First-principles data

When cubic antiperovskite Ca3AuN (uniaxial strain ∥ [001]: +2.4%) is calculated with r2SCAN+SOC, the volume is 22.4 Å³ per atom. When unstrained Ca3AuN (Pm-3m) is measured, the volume is 22.42 Å³/atom (diffraction).